First-principles data

monoclinic TiMoHf2O8 (space group Pm, monoclinic) by DFT-HSE06 (remark: not the ground state) → total magnetic moment per atom 0.17 μ_B/atom
CoNi2Cu (space group C2/m) by DFT-PBEsol → total magnetic moment per atom 0.68 μ_B/atom
Ni4AlGe (space group Pmc21) by DFT-PBE → total magnetic moment per atom 0.00 μ_B/atom
orthorhombic V3NbO8 (space group Immm, orthorhombic) by LAK → total magnetic moment per atom 0.33 μ_B/atom
tetragonal Ni2Pt3Mn3 (space group P4mm, tetragonal) by DFT-PBE (remark: not the ground state) → total magnetic moment per atom 1.55 μ_B/atom
orthorhombic PdPtFeMn (space group Pmmm, orthorhombic), at 2.5 GPa by DFT-PBEsol → total magnetic moment per atom 0.00 μ_B/atom
tetragonal Mn2SrLiF11 (space group I4/mcm, tetragonal) by DFT-r2SCAN → total magnetic moment per atom 0.40 μ_B/atom
tetragonal MnKCsF4 (space group I4mm, tetragonal), on the lattice of RbKMnF4 by DFT-r2SCAN → total magnetic moment per atom 0.71 μ_B/atom
monoclinic TaFeO2Te2 (space group P2/m, monoclinic) by LAK → total magnetic moment per atom 0.00 μ_B/atom
orthorhombic Ni3Cr3Li4O12 (space group F222, orthorhombic) by DFT-r2SCAN → total magnetic moment per atom 0.45 μ_B/atom
Li2MnFeO4 (space group I-4m2) by DFT-PBEsol → total magnetic moment per atom 1.00 μ_B/atom
tetragonal AlMn2ScAs (space group I4mm, tetragonal), spins ferromagnetic by DFT-PBEsol → total magnetic moment per atom 0.80 μ_B/atom
tetragonal PtFeMn2 (space group P4/mmm, tetragonal) by PBE+rVV10L → total magnetic moment per atom 1.76 μ_B/atom
FeNi3B2 (space group Fmm2) by DFT-PBEsol → total magnetic moment per atom 0.34 μ_B/atom
hexagonal Ga2InMn9 (space group P-62m, hexagonal), +2% biaxial strain in the (0001) plane, other dimensions held by SCAN → total magnetic moment per atom 2.34 μ_B/atom
orthorhombic Ni5Pd4Fe2Mn (space group Pmm2, orthorhombic), +2% biaxial strain in the (001) plane, other dimensions held by DFT (LDA) → total magnetic moment per atom 1.17 μ_B/atom
titanium tribromide (TiBr3), atomically thin sheet, +0.75% biaxial strain in its plane by DFT-PBEsol → total magnetic moment per atom 0.25 μ_B/atom
rhombohedral Ga3GdO6 (space group R3, rhombohedral) by PBEsol+D3(BJ)+U → total magnetic moment per atom 0.70 μ_B/atom
tetragonal PbCdNiFe (space group P4mm, tetragonal) by DFT-r2SCAN → total magnetic moment per atom 0.69 μ_B/atom
AlB2-type holmium diboride, -1% biaxial strain in the (0001) plane by DFT-PBE → total magnetic moment per atom 1.25 μ_B/atom; vs experimental value: unstrained HoB2 (P6/mmm): saturation moment per atom 3.003 μB (single crystal, 2 K, SQUID magnetization at 5 T along the easy axis)
tetragonal NbFePb2O6 (space group P4/mmm, tetragonal) by LAK → total magnetic moment per atom 0.49 μ_B/atom
cubic CoFeNbSi (space group F-43m, cubic) by DFT-PBE → total magnetic moment per atom 0.49 μ_B/atom
rhombohedral Ir3TaLi4O8 (space group R-3m, rhombohedral) by vdW-DF2 → total magnetic moment per atom 0.12 μ_B/atom
EuRe4B4 (space group P42/n) by PBE+U → total magnetic moment per atom 0.78 μ_B/atom
rhombohedral Cu2AgCo2 (space group R-3m, rhombohedral) by PW91 → total magnetic moment per atom 0.68 μ_B/atom
Mn2ZrTiO6 (space group R3), +1.5% biaxial strain in the (0001) plane, other dimensions held by revPBE → total magnetic moment per atom 0.00 μ_B/atom
rhombohedral Mn3MgLi2O8 (space group R-3m, rhombohedral) by DFT-r2SCAN → total magnetic moment per atom 0.64 μ_B/atom; vs experimental value: Mn3MgLi2O8 (P4332): net moment 0.643 μB/atom (roughly, at 1.8 K, by magnetisation measurements, on a polycrystal)
tetragonal Mn2CsP2 (space group I4/mmm, tetragonal) by DFT-PBEsol → total magnetic moment per atom 0.72 μ_B/atom
antiperovskite GaMn3C (space group Pm-3m, cubic) by PW91 → total magnetic moment per atom 0.77 μ_B/atom; vs experimental value: saturation moment per atom 0.6622 μB (powder, in a saturating field, 4.2 K, high-field magnetisation)
tetragonal NiCoMnF6 (space group P4_2nm, tetragonal) by PBE+U → total magnetic moment per atom 0.00 μ_B/atom
cubic AlMn2Nb (space group Fm-3m, cubic), spins ferromagnetic by DFT-PBE → total magnetic moment per atom 0.50 μ_B/atom
trigonal CrSeTe (space group P3m1, trigonal), +1.5% shear strain between [0001] and [11-20] by optB88-vdW → total magnetic moment per atom 0.80 μ_B/atom